Computed values

[LDA] Pt2B, (010)-oriented slab, thickness ≈ 8 Å: calculated band-gap energy = 0.00 eV
[HSE06] ScNiAl2, (001) film, about 13 Å thick, with Zn for the outermost Al: calculated band-gap energy = 0.00 eV
[r2SCAN] CaMgZn2Al [I-4m2]: calculated band-gap energy = 0.00 eV
[HISS+SOC] Al5P2As3 (100) surface [C2, #5], 4.4 Å thick layer: calculated band-gap energy = 0.67 eV
[HSE06] BaPdGa, (110)-oriented slab, ≈10-Å-thick layer with the outermost Ba substituted by Sr, indices in the ordered crystal's lattice basis: calculated band-gap energy = 0.00 eV
[HSE06] CaNiAl, (010)-oriented slab, ≈8-Å-thick layer with the outermost Ni substituted by Pd, indices in the ordered crystal's lattice basis: calculated band-gap energy = 0.00 eV
[HSE06] TiAuZn2 (110) surface [F-43m, #216], 8.8 Å thick layer: calculated band-gap energy = 0.00 eV
[LAK] trilithium vanadate [P2/c, #13]: calculated band-gap energy = 2.79 eV [measured: Li3VO4 (Pmn21): optical gap 3.87 eV (single crystal, UV-visible transmission edge)]